Calculations on rhombohedral Zr4C3P (11-20) (space group R-3m, #166) (d_slab = 5.1 Å) with GGA-PBEsol yield a work function of 3.68 eV.

Calculations on monoclinic vanadium diselenide (space group C2/m, #12) with r2SCAN+D3(BJ) yield an average distance between Se and its 3 nearest neighbours of 2.475 Å.

Calculations on a 2D sheet of orthorhombic tantalum diselenide (space group Cmce, #64) (number of layers: 1) with HSEsol+SOC yield a theoretical bandgap of 0.00 eV. Measurements on bulk TaSe2 (2H, P63/mmc) find a band gap of 0 eV (a metal, no gap).

Calculations on monoclinic Hf2Zr2N3 (110) (space group C2/m, #12) (d_slab = 9.2 Å) with rev-vdW-DF2 yield an electronic density of states near the Fermi level (within about 0.2 eV) of 0.559 states/eV per atom.

Calculations on a chromium-on-vanadium substitution (Cr_{V}) in trigonal VNbCSn (space group P-3m1, #164) (1/8 substitution) with PET-OMat-S (machine-learned potential) yield a substitution energy E_sub of 0.88 eV.

With HISS, we obtain for Ag substituting for Sc in wolframite-type ScNbO4 (space group P2/c) (1 in 4) a theoretical largest energy gap near the Fermi level of 2.661 eV, a theoretical HOMO-LUMO gap of 2.300 eV, a total magnetic moment per cell of 2 Bohr magnetons and a maximum atom-resolved spin moment of 0.956 Bohr magnetons. In the lab, ScNbO4 (P2/c) shows an optical gap of 4.8 eV (from a fit with excitons, not a Tauc plot, at room temperature, by diffuse reflectance, on a powder).

With vdW-DF-cx, we obtain for rock-salt lutetium monoselenide a cell volume per atom of 21.9 Å^3/atom. Measurements on LuSe (Fm-3m) find a volume of 21.67 Å³/atom (diffraction).

Calculations on monoclinic TiVS3 (010) (space group P21/m, #11) (d_slab = 9.7 Å) with HSE yield an electronic density of states near the Fermi level (within about 0.2 eV) of 0.267 states/eV per atom.

Calculations on orthorhombic Mg3ZnO4 (100) (space group Imm2, #44) (d_slab = 8.7 Å) with vdW-DF-C09 yield a CBM depth below vacuum of 2.63 eV.

Calculations on monoclinic Ag2CdGeTe2S2 (space group C2, #5) with HSE yield a calculated density of 5.391 g/cm^3, a mean nearest-neighbour distance of 2.475 Å, a unit-cell parameter a of 8.694 Å, a b-axis length of 11.61 Å, a lattice parameter c of 6.090 Å and a lattice parameter β (conventional cell) of 133.8 degrees.

With WC, we obtain for orthorhombic Cu2NiGeS4 (space group Fmm2, #42) an electronic density of states near the Fermi level (within about 0.4 eV) of 0.642 states/eV per atom and a spin polarisation of the electronic states near the Fermi level of -6.19 %.

Calculations on a neutral La vacancy in LaYP2 (space group R-3m) (28-atom cell) with HSE yield an electronic density of states near the Fermi level (within about 0.4 eV) of 0.337 states/eV per atom.

With r2SCAN+D4, we obtain for tetragonal Cu4Zn5 (110) (space group I4/mmm, #139) (d_slab = 11.2 Å) (remark: doubtful: it includes the strain energy of another functional's geometry) an E_surf of 1.51 J m-2.

Calculations on tetragonal Cd4SnSe5 (100) (space group I4/mmm, #139) (d_slab = 8.0 Å) with r²SCAN yield a CBM depth below vacuum of 4.05 eV.

With r²SCAN, we obtain for a bismuth-on-antimony substitution (Bi_{Sb}) in hexagonal Hf5GaSb3 (space group P63/mcm, #193) (1/12 substitution) an electronic density of states near the Fermi level (within about 0.4 eV) of 0.379 states/eV per atom.

With r²SCAN, we obtain for hexagonal Mg3Y3CuSi2 (space group P-62m, #189) an electronic density of states near the Fermi level (within about 0.2 eV) of 0.256 states/eV per atom.